DFT results

Q: What does rigid-ion Morse (force field) give for trigonal ordered Mg$_{0.5}$Zn$_{0.5}$O in P3m1 (uniaxial strain ε = +1.6% along [0001])?
A: The atomic volume is 11.9 Å3/atom.

Q: What does PBE+D3(BJ) give for trigonal NaSbTe$_2$ in P3m1?
A: The atomic volume is 37.9 Å3/atom.

Q: What does GGA-PBEsol give for orthorhombic AlGaS$_2$Te in Imm2?
A: The atomic volume is 25.2 Å3/atom.

Q: What does MACE-MPA-0 (machine-learned potential) give for TaNb3N4 in R-3m (at 1.5 GPa)?
A: The atomic volume is 11.0 Å3/atom.

Task: estimate the PET-MAD-S 1.6 (machine-learned potential) result for orthorhombic ordered Sr$_{0.5}$Ca$_{0.5}$F$_2$ in Imma.
Answer: atomic volume 14.9 Å3/atom

Q: What does GGA-PBE give for monoclinic Cu$_3$Al$_5$ in Pm (under biaxial strain of -1.2% in the (001) plane)?
A: The atomic volume is 14.3 Å3/atom.

Q: What does SevenNet-0 (machine-learned potential) give for cubic perovskite potassium cadmium trifluoride?
A: The atomic volume is 17.9 Å3/atom.
Measurements on KCdF3 (Pnma) find a volume of 16.13 Å³/atom (diffraction).

Task: estimate the revPBE+D3(BJ) result for hexagonal ordered Ge$_{0.5}$Si$_{0.5}$C in P-6m2 (at a pressure of 2 GPa).
Answer: atomic volume 13.5 Å3/atom

Q: What does GGA-PBEsol give for tetragonal MoFeCuZn in P4mm?
A: The atomic volume is 12.9 Å3/atom.

Q: What does GGA-PBEsol give for MgInAlO4 in Imma (-2.25% biaxial strain in the (001) plane)?
A: The atomic volume is 10.9 Å3/atom.

Q: What does MACE-MPA-0 (machine-learned potential) give for trigonal CoCuIn in P3m1?
A: The atomic volume is 14.6 Å3/atom.

Q: What does GGA-PBEsol give for Ge2Bi2SeSTe3 in Cm, monoclinic (at a pressure of 8 GPa)?
A: The atomic volume is 24.9 Å3/atom.

Task: estimate the GGA-PBE result for hexagonal Ni$_2$Ag$_2$CdGe in P-6m2.
Answer: atomic volume 15.5 Å3/atom

Task: estimate the GGA-PBEsol result for monoclinic AlCu in P2$_1$/m.
Answer: atomic volume 13.5 Å3/atom
Experiment gives AlCu (C2/m) a volume of 14.03 Å³/atom (diffraction).

Task: estimate the PET-OMat-S (machine-learned potential) result for NaCl-type gadolinium monobismuthide (under biaxial strain of -1.6% in the (111) plane).
Answer: atomic volume 32.6 Å3/atom

Task: estimate the r²SCAN result for AlN in F-43m.
Answer: atomic volume 10.4 Å3/atom
In experiments on AlN (P63mc), the volume is 10.43 Å³/atom (diffraction).